Simulation summary

Crystal	Symmetry	Case	experimental value	Functional	Remark	Result
ZnHgCd$_{2}$Se$_{2}$S$_{2}$	Pmm2	-	-	DFT-HSE06	-	calculated bandgap energy 1.37 eV
Ga$_{2}$AgZr	P4/mmm	at 4.5 GPa	-	rev-vdW-DF2	-	volume per atom 16.9 Å3/atom
RbHI$_{2}$	I4/mcm	on the lattice of CsHI2	-	sX-LDA	-	calculated E$_{g}$^dir 4.186 eV
Ti3Ge	Pm-3m	-	-	PET-MAD-S 1.6 (machine-learned potential)	-	polycrystalline shear modulus in the Voigt-Reuss-Hill approximation 28.17 GPa; VRH Young's modulus 77.20 GPa; single-crystal elastic constant C11 108.7 GPa; single-crystal elastic constant C12 94.28 GPa; single-crystal elastic constant C44 63.38 GPa; ν$_{H}$ 0.370
NaBTiO$_{4}$	I$\bar{4}$	-	-	LDA+U	-	calculated E$_{g}$^dir 4.446 eV
Zr$_{2}$MoC$_{3}$	P3m1	-	-	PBEsol+DMFT	-	long-time d-shell moment in the paramagnet (maximum over sites) 0.215 Bohr magnetons; largest instantaneous d-electron local moment 1.729 Bohr magnetons; quasiparticle mass enhancement factor m*/m$_{b}$ 1.079
PbSn$_{2}$Si	P$\bar{6}$m2	-	-	r2SCAN+SOC	-	calculated bandgap energy 0.00 eV
In$_{4}$Se$_{5}$S	Cm	+2.4% uniaxial strain along [010]	-	DFT (LDA)	-	elastic strain energy 3.268 meV per atom; uniaxial stress (+ tensile, − compressive) 1.808 GPa
GaRuSr$_{2}$O$_{6}$	Fm$\bar{3}$m	-	-	DFT-r2SCAN	not the ground state	formation energy from the elements -2.29 eV atom⁻¹
CdLa	Cmcm	-	CdLa (Pm-3m): volume = 29.66 Å³/atom (diffraction)	MACE-MPA-0 (machine-learned potential)	-	volume per atom 30.5 Å3/atom
Cu2ZnSiSSe3	Cm	+1.6% biaxial strain in the (001) plane, other dimensions held	-	PBE0	without LO-TO splitting	highest phonon wavenumber at q = 0 (without LO–TO splitting) 459 cm-1
AuRbSe	Cmcm	on the lattice of CsAuSe	-	HSE06@PBE	-	calculated bandgap energy 2.56 eV
AgMg2GaO4	I-42m	+3.38% shear strain between [001] and [100]	-	DFT-r2SCAN	-	elastic strain energy 2.442 meV per atom; shearing stress 1.842 GPa
Bi$_{2}$Al$_{5}$AsSe$_{3}$	Pmm2	-	-	HSE12s+SOC	-	volume per atom 28.1 Å3/atom
Rh$_{4}$Sc$_{4}$Te$_{3}$S	P$\bar{4}$3m	-	-	PET-OMat-S (machine-learned potential)	-	volume per atom 20.1 Å3/atom
Hf2CO	I41/amd	-	-	HSE12s+SOC	-	electronic density of states near the Fermi level (within about 0.2 eV) 0.262 states/eV per atom
Bi$_{2}$S$_{2}$Se	R$\bar{3}$m	+1.6% uniaxial strain along [1-100], other dimensions held	-	rev-vdW-DF2	without LO-TO splitting	highest phonon wavenumber at q = 0 (without LO–TO splitting) 241 cm-1
3R-WS2	R3m	-	WS2 (P63/mmc): thermal conductivity = 2.9 W/(m K) (along c, 295 K, frequency-domain thermoreflectance)	r2SCAN+D3(BJ)	doubtful: two programs disagree under rev-vdW-DF2	lattice thermal conductivity κ$_{L}$ along c at 300 K 3.514 W/mK
Hg$_{3}$La$_{2}$Ca	P4/mmm	-	-	DFT-r2SCAN	-	volume per atom 28.7 Å3/atom
Hg3SeTe2	Pmm2	-	-	DFT-r2SCAN	-	density ρ 7.743 g/cc; average nearest-neighbor distance 2.753 Å; a-axis lattice constant 4.560 Å; lattice constant b 13.70 Å; unit cell dimension c 6.424 Å; mean Hg-site bond distance (CN = 4) 2.792 Å
MgRbK$_{3}$As$_{2}$	R3m	-	-	DFT-r2SCAN	-	lowest optical phonon frequency at Γ (imaginary shown as negative) 37.41 cm-1
HgAg$_{2}$SiTe$_{4}$	Pmn2$_{1}$	-	-	LC-ωPBE	-	calculated bandgap energy 5.15 eV
Cu$_{2}$GdMg	Fm$\bar{3}$m	-	-	HISS	-	lowest optical phonon frequency at Γ (imaginary shown as negative) 85.12 cm-1
Mg$_{2}$AsN$_{3}$	Cmc2$_{1}$	-	-	evGW@r2SCAN	-	calculated E$_{g}$^dir 5.127 eV
Li2BiSbS4	P2/m	-	-	r2SCAN+D3(BJ)	-	formation energy from the elements -0.88 eV atom⁻¹
InP	P42/mnm	-	InP (F-43m): band gap = 1.35 eV (300 K)	WC	-	calculated E$_{g}$^dir 0.613 eV
Hf$_{2}$Ge	I4/mcm	+4.5% uniaxial strain along [100], other dimensions held	-	DFT-PBEsol	doubtful	electronic density of states near the Fermi level (within about 0.2 eV) 0.372 states/eV per atom
ZrHfCN	I4$_{1}$md	-	-	r2SCAN+SOC	-	electronic density of states near the Fermi level (within about 0.2 eV) 0.220 states/eV per atom
In$_{2}$Te$_{5}$	I4/m	-	-	PBE0-1/3	-	calculated E$_{g}$^dir 2.834 eV
NiSc$_{2}$As	Amm2	-1% biaxial strain in the (001) plane	-	PBEsol+DMFT	-	long-time d-shell moment in the paramagnet (maximum over sites) 0.049 Bohr magnetons; largest instantaneous d-electron local moment 1.018 Bohr magnetons; quasiparticle mass enhancement factor m*/m$_{b}$ 1.069
Cr$_{4}$N	Cmmm	at 2.5 GPa	-	WC	-	volume per atom 10.2 Å3/atom
tetragonal LaRuRhP₂	No. 119	-	-	r2SCAN-L	-	volume per atom 18.0 Å3/atom